DFT results

Task: estimate the EAM (force field) result for Au3Cu [P6_3/mmc, #194].
Answer: elastic Debye temperature 130.1 K

Q: What does r2SCAN-L give for ordered Si0.5Ge0.5 [P-4m2, #115] (+1.5% isotropic strain within the (100) plane)?
A: The calculated band gap is 0.5 eV.
Experiment gives Si0.5Ge0.5 (alloy, amorphous) an optical gap of 1.43 eV (film, hydrogenated a-Si,Ge:H, about 50 at.% Ge, magnetron sputtered, Tauc plot).

Q: What does PBEsol give for Zn2ScPN4 [I-4] (on the lattice of Zn2GaPN4)?
A: The bulk modulus is 229 GPa.

Q: What does SevenNet-0 (machine-learned potential) give for Y4RuNi3 [I4/mmm, #139] (+0.75% isotropic strain within the (001) plane)?
A: The energy relative to the unstrained cell is 0.976 meV/atom and the mean in-plane stress, positive in tension is 1.058 GPa.

Q: What does PBEsol give for Y2RuNiGe4 [Amm2]?
A: The elastic Debye temperature is 263.1 K.

Q: What does r2SCAN give for Mn3C [Pnma, #62]?
A: The density of states within about 0.4 eV of the Fermi level is 1.092 states/eV per atom.

Q: What does r2SCAN give for Rb2MgMnF6 [Fm-3m] (spins ferromagnetic)?
A: The net magnetic moment is 0.5 μB/atom.

Q: What does PBEsol give for NaBrF2 [R-3m, #166] (-2.4% isotropic strain within the (0001) plane)?
A: The volume is 18 Å³/atom.

Task: estimate the LDA result for YCrNi6 [P4/mmm] (remark: doubtful).
Answer: magnetocrystalline anisotropy (positive for an easy axis) -0.009 meV/atom and magnetocrystalline anisotropy per volume (positive for an easy axis) -0.124 MJ/m³

Task: estimate the BEEF-vdW result for Zr2PbC [P6_3/mmc, #194].
Answer: volume 19 Å³/atom

Task: estimate the EAM (force field) result for Ni3Ag2Cu2 [C2/m] (remark: without LO-TO splitting).
Answer: highest zone-center phonon frequency 258 cm-1

Q: What does LDA give for InGa2BSb4 [R3m, #160]?
A: The density of states within about 0.2 eV of the Fermi level is 0.070 states/eV per atom.

Q: What does SevenNet-0+D3(BJ) (machine-learned potential) give for C7H4Br2S [P2_1/m, #11] (remark: doubtful: it relaxed to a cell whose proportions differ from the given one's by over 8%)?
A: The lowest optical phonon at the zone centre (negative if imaginary) is 12.39 cm⁻¹.

Q: What does PBEsol give for RuCo5Al4 [P4/mmm, #123] (pressurized to 5 GPa)?
A: The reflectance at 589 nm is 58.79 %, the refractive index at 193 nm is 1.952 and the extinction coefficient at 193 nm is 1.955.

Q: What does r2SCAN give for Sc4AgGa2In [R-3m] (at 16 GPa)?
A: The volume is 17 Å³/atom.

Task: estimate the PBEsol result for GdVO4 [I4_1/amd, #141] ([110] axis strained uniaxially by +1.5%).
Answer: lattice constant a 7.202 Å, lattice constant c 6.294 Å, density 5.540 g/cm³, mean distance to the nearest neighbour 1.815 Å, shortest distance from O to its first shell of neighbours 1.712 Å and longest distance from O to its first shell of neighbours 1.712 Å
As measured, unstrained GdVO4 (I41/amd) has a = 7.19, c = 6.33 Å (X-ray diffraction). As measured, unstrained GdVO4 (zircon, I41/amd) has a density of 5.48 g/cm³ (single crystal).

Task: estimate the PBEsol result for Cu7Ag [Fm-3m] (on the lattice of Pd7Ag) (remark: doubtful).
Answer: elastic Debye temperature 254.8 K

Q: What does Stillinger-Weber (force field) give for Cd5ZnSSe5 [P3m1, #156] (-2% isotropic strain within the (0001) plane)?
A: The energy relative to the unstrained cell is 8.410 meV/atom and the mean in-plane stress, positive in tension is -2.631 GPa.

Task: estimate the HSE12 result for C12H10Cl2HgN2O4 [P-1, #2] (pressurized to 0.5 GPa).
Answer: calculated smallest direct gap 3.767 eV

Q: What does PBEsol give for MgAu2SiSe4 [I-42m, #121]?
A: The calculated band gap is 0.0 eV.

Q: What does HSE06 give for FeGe2SeTe2 [Immm, #71] (remark: not the ground state)?
A: The net magnetic moment is 0.7 μB/atom.

Task: estimate the BEEF-vdW result for PtFe6Ni7 [P4/mmm, #123] (pressurized to 6 GPa).
Answer: net magnetic moment 1.5 μB/atom

Q: What does MACE-MPA-0 (machine-learned potential) give for AlZn2SbO6 [R3]?
A: The formation energy is -1.9 eV/atom.

Q: What does PBEsol give for FeRh7 [I4/mmm, #139]?
A: The density of states within about 0.2 eV of the Fermi level is 1.308 states/eV per atom, the spin polarisation near the Fermi level is 13.53 %, the shear modulus (Hill average) is 155.9 GPa, the Young's modulus (Hill average) is 392.4 GPa, the elastic constant C11 is 422.4 GPa and the elastic constant C12 is 200.9 GPa.